Sn2Ba3 (P43212) (-0.5% uniaxial deformation along [001]) was studied in HSE06@PBE (remark: doubtful: the k-points may have missed a band edge, or a crossing of bands), where its theoretical band gap equals 0.87 eV. MoWSe2Te2 (P-6m2) (biaxially strained by -0.5% in the (0001) plane) was studied in GLLB-SC, where its theoretical band gap equals 0.56 eV. ReW3S8 (P-6m2) (under an applied pressure of 1.5 GPa) was studied in rev-vdW-DF2, where its theoretical band gap equals 0.00 eV. Sc3LaO6 (R3) was studied in PW91, where its theoretical band gap equals 4.20 eV. ZnK4P2 (C2221) (biaxially strained by +3% in the (001) plane) was studied in RPBE, where its theoretical band gap equals 1.22 eV. Within DFT-r2SCAN, GeBi2Sb2Te7 (P3m1) ([1-100]–[0001] shear strain: +1.5%) is found to have a theoretical band gap of 0.41 eV. InAlSc4N6 (C2) was studied in HSE03, where its theoretical band gap equals 2.00 eV. An atomically thin sheet of Pb3CaI8 was studied in HSE06@PBE, where its theoretical band gap equals 3.42 eV. Within DFT-PBE, HfZr3O8 (P-4m2) (ε_biax = +2% in the (001) plane, all other strains zero) is found to have a theoretical band gap of 3.80 eV. Within HSE06@PBE, ZnGeN2 (R-3m) (+1% biaxial strain in the (10-10) plane) is found to have a theoretical band gap of 1.67 eV. Experiment gives unstrained ZnGeN2 (Pna21) a band gap of 3.2 eV (powder, diffuse reflectance at room temperature). Within DFT-HSE06, CdSnO2 (P4mm) is found to have a theoretical band gap of 1.14 eV. Within DFT-PBE, TiO2 (C2/c) is found to have a theoretical band gap of 3.56 eV. In experiments on TiO2 (I41/amd), the band gap is 3.17 eV (powder, 295 K, diffuse reflectance). Within GW (G₀W₀@PBE), PbSnO3 (Amm2) is found to have a theoretical band gap of 2.97 eV. Measurements on PbSnO3 (Fd-3m) find a band gap of 2.8 eV (powder, UV-vis diffuse reflectance). Within DFT-PBE, Hf3ZrO8 (Amm2) is found to have a theoretical band gap of 4.41 eV. Within HSE06@PBE, GeSi5N8 (R-3m) (biaxially strained by +1.5% in the (0001) plane) is found to have a theoretical band gap of 3.47 eV. SnGe3S4 (Pm) was studied in HSE06@PBE, where its theoretical band gap equals 1.52 eV. When Ge0.75Sn0.25S (Pnma) is measured, the band gap is 1.4 eV (nanostructure, diffuse reflectance). Within GW (G₀W₀@PBE), CsBr2F (P4/mmm) is found to have a theoretical band gap of 4.19 eV. Cr2YLaO6 (R3) (under an applied pressure of 7.5 GPa) was studied in PBE0, where its theoretical band gap equals 5.25 eV. Sn3Si2GeO12 (P1) was studied in DFT-PBE, where its theoretical band gap equals 2.47 eV. Within revPBE+D3(BJ), LiSbF6 (R-3) is found to have a theoretical band gap of 5.11 eV. ZrSi2O6 (C222) was studied in HSE06@PBE, where its theoretical band gap equals 6.78 eV. An atomically thin sheet of CuO (εyy = +2.4%, other strain components zero, y in-plane and ⊥ shortest lattice vector) was studied in DFT (LDA), where its theoretical band gap equals 0.00 eV. Zn3CdO4 (P-43m) was studied in DFT (LDA), where its theoretical band gap equals 0.25 eV. Experiment gives Zn3CdO4 (alloy, P63mc) a band gap of 2.46 eV (film, near-band-edge luminescence). Within PBEsol+D3, Ga2PAs (P3m1) is found to have a theoretical band gap of 0.78 eV. When Ga2PAs (alloy, F-43m) is measured, the band gap is 2.0 eV (300 K). Within DFT-PBEsol, GaCu2Ag3Ni2 (Pmmm) (under an applied pressure of 9 GPa) is found to have a theoretical band gap of 0.00 eV. Within rev-vdW-DF2, ZnSnS2 (P-6m2) (under an applied pressure of 0.5 GPa) is found to have a theoretical band gap of 0.34 eV. Within DFT (LDA), Sn2S3Se (Cm) (under an applied pressure of 3 GPa) is found to have a theoretical band gap of 0.52 eV. Within GW (G₀W₀@PBE), 2H-WSe2 (P63/mmc) (biaxially strained by +1% in the (0001) plane) is found to have a theoretical band gap of 1.21 eV. Experiment gives unstrained WSe2 (P63/mmc) a band gap of 1.2 eV (indirect). SnCuAg2 (Pm) was studied in DFT-r2SCAN, where its theoretical band gap equals 0.00 eV. SnZnF6 (Pm) was studied in PBE0@PBE, where its theoretical band gap equals 4.74 eV. 4H-ZnSe (biaxially strained by +2.4% in the (0001) plane) was studied in PBE0@PBE, where its theoretical band gap equals 2.90 eV. In the lab, unstrained ZnSe (phase not stated) shows a band gap of 2.7 eV (300 K, direct; zincblende and wurtzite not distinguished). Tl2Ga2SbBi3 (Pm) (-3.6% biaxial strain in the (001) plane, other dimensions held) was studied in WC, where its theoretical band gap equals 0.00 eV.